Simulation summary

crystal & space group & case & method & mean atomic volume [A^3/atom] & expt. \\
\hline
SiO2 & P6222 & -1.5% uniaxial strain along [0001] & PET-MAD-S 1.6 (machine-learned potential) & 13.6 & unstrained SiO2 (P6222): volume = 13.23 Å³/atom (diffraction) \\